crystal; space group; system; observed; functional; remark; result
TiW2; Fmmm; (001) surface, 6.7 Å film; -; GGA-PBEsol; -; surface energy 3.32 J/m2
Ge5Si; Cm; under +1% of biaxial strain in the (001) plane; -; SCAN; -; "calculated widest gap near the Fermi level 0.377 eV; calculated gap between filled and empty levels 0.377 eV"
L10 NiPd; P4/mmm; -; -; LDA; -; magnetic moment 0.53 μB/atom
titanium monosilicide (TiSi); #65; (010) facet, film 10.3 angstroms in thickness; -; GGA-PBE; doubtful: it includes the strain energy of another functional's geometry; surface energy 1.15 J/m2
Al3GaP3As; Cm; -; -; r²SCAN; -; "mean electronic relative permittivity 8.066; long-wavelength refractive index (mean over directions) 2.840"
GaVC2; #160; neutral C vacancy (Vac_C) (next to 3 Ga and 1 V), 28-atom cell, μi = μi(pure element); -; GGA-PBE; doubtful; formation energy 0.16 eV
Mg3Zn2HgO6; C2; (100) surface, 14.7 Å film; -; PBE+U+D3(BJ); -; surface energy 1.33 J/m2
Cs3Ba; Fm-3m; -; -; PET-OMat-S (machine-learned potential); doubtful: the cell and its end members may not have kept one structure; energy of mixing from Ba and Cs in the Im-3m structure 137.9 meV/atom
NaCl-type sodium bromide (001) surface; -; film 11.9 angstroms in thickness; bulk NaBr (Fm-3m): band gap 7.1 eV; LDA; -; calculated smallest direct gap 4.019 eV
AgCuAl2; #187; -; -; SevenNet-0 (machine-learned potential); without LO-TO splitting; highest zone-center phonon 286 cm-1
GaAl2B5N8; #6; -; -; GGA-PBEsol; -; "transverse speed of sound in a polycrystal 6.658 km/s; elastic Debye temperature 1115 K"
BiSbSTe2; -; two-dimensional crystal; -; GGA-PBEsol; doubtful; ionization potential 5.95 eV
MnTiSe3; #160; two-dimensional crystal, 1L nanosheet; -; rev-vdW-DF2; not the ground state; magnetic moment 0.95 μB/atom
Li3AlGa2O6; C2/m; (100) surface, 8.4 Å film; -; MACE-MPA-0 (machine-learned potential); -; surface energy 1.73 J/m2
Fe4NiPd3B8; #8; -; -; GGA-PBE; doubtful; density of states within about 0.4 eV of the Fermi level 0.388 states/eV per atom
TiSnS3Se; #156; neutral Ti vacancy (VTi), 24-atom supercell; -; HSE; doubtful: the step to a band edge, which was taken from another method's bands, may not hold here; calculated gap between filled and empty levels 0.000 eV
LaScBiAlO6; #146; -; -; revPBE; doubtful: it includes the strain energy of another functional's geometry; formation energy -2.47 eV/atom
monoclinic lanthanum orthotantalate (001) surface; -; film 3.8 angstroms in thickness; -; GGA-PBE; -; ionization potential 5.84 eV
GaAlSb2; R3m; (11-20) surface, 4.4 Å film; -; LDA; -; ionization potential 5.13 eV
NbWN2Cl2; Cm; -; -; PBE+D3(BJ); -; "lattice constant a 11.16 Å; lattice constant b 3.076 Å; lattice constant c 5.334 Å; density 6.897 g/cm³; mean distance to the nearest neighbour 2.183 Å; β of the conventional cell 98.94 °"
NiFe; #187; -; Fe0.5Ni0.5 (alloy, Fm-3m): ordered moment 2.6 μB (for Fe, neutron diffraction and magnetometry); GGA-PBEsol; -; "mean Fermi velocity 3.159 10⁵ m/s; spin polarisation near the Fermi level -41.84 %; largest spin moment on one atom 2.333 μB"
face-centered cubic titanium (110) surface; -; film 22.9 angstroms in thickness; Ti (phase not stated): mean surface energy 1.69 J/m² (solid-vapor, at the melting point); optB88-vdW; doubtful: it includes the strain energy of another functional's geometry; surface energy 1.97 J/m2
ilmenite NaSbO3; R-3; (10-11) surface, 4.5 Å film; -; PBE+D3(BJ); -; electron affinity 4.11 eV
HfSnS2Se2; #156; substitutional Zr impurity at the Sn site (ZrSn), 1 in every 4 substituted; -; PBE+D3(BJ); -; calculated gap between filled and empty levels 0.154 eV
ordered BiSbSe0.5TeS1.5; -; two-dimensional crystal; -; PBE0@PBE; -; electron affinity 4.52 eV
ordered LiZnSb0.5P0.5; #115; -; -; r²SCAN; -; bulk modulus 55 GPa
anti-CdI2-type ditantalum carbide (10-10) surface; -; film 13.4 angstroms in thickness; -; r²SCAN; -; surface energy 3.87 J/m2
S phase (MgCuAl2); -; -; formation enthalpy -63.3 kJ/mol; LDA; doubtful: it includes the strain energy of another functional's geometry; formation energy -0.20 eV/atom
In5AlAs6; #1; neutral In vacancy (VIn) (site 2 of 5), 36-atom supercell; -; optB86b-vdW; -; calculated gap between filled and empty levels 0.000 eV
GeBiSbTe4; #160; two-dimensional crystal, 1L nanosheet; -; r²SCAN; doubtful; ionization potential 4.61 eV
L10 PtZn; #123; substitutional Pd impurity at the Pt site (PdPt), x_Pd = 6.25%; -; GGA-PBE; -; density of states within about 0.4 eV of the Fermi level 0.239 states/eV per atom
hexagonal chromium disilicide (0001) surface; -; film 8.4 angstroms in thickness; CrSi2 (P6222): work function 3.7 eV; rSCAN; -; work function 4.23 eV